Computed values

compound; space group; case; measured; functional; remark; result
Ba3SrZr4O12; Pm; -; -; rigid-ion Morse (force field); doubtful; bulk modulus 181 GPa
monoclinic As₂Te₃; -; -; -; r2SCAN+D3(BJ); -; mean spacing of the layers 7.251 Å
monoclinic AlGaO₃; -; -; AlGaO3 (alloy, R-3c): band gap 6.45 eV (film, XPS energy-loss onset); revPBE; -; calculated band gap 3.02 eV
ZrTeSe; -; two-dimensional (2D) nanosheet; -; hybrid DFT (HSE06); doubtful: the step to a band edge, which was taken from another method's bands, may not hold here; electron affinity 5.01 eV